ordered Cs₀.₅Rb₀.₅Te in No. 26, biaxially strained by +1% in the (001) plane / DD-r2SCANH / calculated minimum direct energy gap: 2.523 eV
GeSi₂ in No. 44 / r2SCANh / calculated minimum direct energy gap: 1.725 eV
cubic boron nitride / HSE06 hybrid DFT / calculated minimum direct energy gap: 10.65 eV; vs measured: BN (hexagonal (layered), P63/mmc): smallest direct gap 6.42 eV (film, 300 K, photocurrent excitation spectroscopy)
Sc₂O₃ (scandium(III) oxide) in No. 148, lattice fixed to that of In₂O₃ / r2SCAN meta-GGA / calculated minimum direct energy gap: 4.371 eV; vs measured: unstrained Sc2O3 (Ia-3): band gap 5.7 eV
Ag₂SiS₃ in No. 9, uniaxially strained by -2% along [010] / HISS / calculated minimum direct energy gap: 3.126 eV / ΔE vs. the undeformed cell: 1.639 meV atom⁻¹ / applied uniaxial stress (σ > 0 for tension): -1.195 GPa
Al₂GaIn₂Sb₅ in No. 160 / HSE06 hybrid DFT / calculated minimum direct energy gap: 0.618 eV
BaMgPH in P63mc / HSE06 hybrid DFT / calculated minimum direct energy gap: 2.369 eV
ordered MgSe₀.₂₅Te₀.₇₅ in No. 121, +1.6% biaxial strain parallel to (001), zero out-of-plane strain / HSE06 hybrid DFT / calculated minimum direct energy gap: 2.948 eV
KRbH2F4 in I422, at 8 GPa / HSE06 hybrid DFT / calculated minimum direct energy gap: 9.857 eV
TeSe₃O₈ in No. 40, uniaxially strained by -3% along [010] / HSE06+D3(BJ) / calculated minimum direct energy gap: 4.897 eV / ΔE vs. the undeformed cell: 1.382 meV atom⁻¹ / applied uniaxial stress (σ > 0 for tension): -1.032 GPa
GaNaRb₂I₄ in No. 10, P = 4 GPa / HSE06 hybrid DFT / calculated minimum direct energy gap: 3.570 eV
CdHOBr in No. 186, +4.5% biaxial strain parallel to (0001), zero out-of-plane strain / vdW-DF2 / calculated minimum direct energy gap: 1.167 eV
RbCsGeCl₄ in No. 107, uniaxially strained by -1% along [110] / DFT-LDA / calculated minimum direct energy gap: 1.082 eV
PdCaF₆ in No. 225 / HSE06 hybrid DFT / calculated minimum direct energy gap: 4.418 eV
Ag₃H₂F in No. 139 / GW (G0W0 from r2SCAN) / calculated minimum direct energy gap: 1.365 eV
ZnNaRbSe₂ in No. 119 / HSE06 hybrid DFT / calculated minimum direct energy gap: 2.362 eV
AgBaPSe₃ in No. 11 / HSE06 hybrid DFT (remark: doubtful) / calculated minimum direct energy gap: 0.504 eV
Al2PSb in P3m1 / PBE0 / calculated minimum direct energy gap: 1.556 eV
MgHg2SSe2 in Cmc21 / HISS / calculated minimum direct energy gap: 1.666 eV / harmonic mean of the directional hole effective masses: 0.352 mₑ
Zn₃PbHgS₃Te₂ in No. 8 / HSE06 hybrid DFT / calculated minimum direct energy gap: 1.828 eV
HgAg₂GeS₃Te in No. 8 / GW (G0W0 from r2SCAN) (remark: doubtful) / calculated minimum direct energy gap: 0.806 eV
ScAs₃Se₄Te₂ in No. 8 / mTASK / calculated minimum direct energy gap: 1.030 eV
KLaF4 in P4/mmm / RS-DDH / calculated minimum direct energy gap: 11.77 eV
stannite SnHgCu₂Se₄ / HSE06 hybrid DFT / calculated minimum direct energy gap: 0.322 eV; vs measured: band gap 0.17 eV (tetragonal)